Computed values

intermetallic CoPt3 (Pmmm)
functional: vdW-DF
net spin moment: 0.72 μB per atom
measured: Co0.25Pt0.75 (Pm-3m): saturation moment per atom 0.7 μB

La2Ir2Al2Ga (C2/m)
functional: HISS+SOC
volume: 20.7 Å³ per atom

AuAg2In (P-3m1)
functional: r²SCAN+rVV10
mean density of states in a window of roughly ±0.2 eV centred on E_F: 0.281 states/eV per atom
average band velocity magnitude at E_F: 10.93 10⁵ m/s

Ga5Al3Sb8 (Amm2), neutral Ga-on-Sb antisite (site 3 of 5), 32-atom cell, from the pure elements
functional: optB86b-vdW
remark: doubtful: it includes the strain energy of another functional's geometry
formation energy E_f: 1.42 eV

barium niobium oxide BaNb7O9 (P4/mmm), Cd_Nb defect (site 3 of 3), with 14.3% cadmium
functional: HSE06
mean density of states in a window of roughly ±0.4 eV centred on E_F: 0.190 states/eV per atom

intermetallic Mg2Pd (I4/mcm), (101) surface, t_film = 10.5 Å
functional: r²SCAN+SOC
mean density of states in a window of roughly ±0.2 eV centred on E_F: 0.411 states/eV per atom

Cu6BaSeTe6 (P2), Sb_Te defect (site 2 of 4), substituted fraction x = 1/12
functional: HSE06
remark: doubtful: it includes the strain energy of another functional's geometry
energy of substitution: 1.05 eV

intermetallic ScHfNi, (001) thin film, thickness t ≈ 8 Å (ordered-cell indices), Si substitution at the outermost Sc sites
functional: r2SCAN
calculated bandgap: 0.00 eV

famatinite Cu3SbS4 (I-42m)
functional: PBEsol
mean density of states in a window of roughly ±0.4 eV centred on E_F: 0.335 states/eV per atom

Cu2ZnSiS4 (Pmn21), Ga substituting for Si, 1 in 4
functional: WC
remark: doubtful: it includes the strain energy of another functional's geometry
energy of substitution: 0.33 eV

Fr4OCl2, (100) thin film, thickness t ≈ 14 Å (ordered-cell indices), Cs substitution at the outermost Fr sites
functional: HISS+SOC
ionization potential (IP): 3.15 eV

magnesium zinc selenide MgZn4Se5 (I-4), neutral Va_Se defect (next to 1 Mg and 3 Zn), supercell size: 30 atoms, reference: pure elements
functional: LDA
remark: doubtful: it includes the strain energy of another functional's geometry
formation energy E_f: 3.94 eV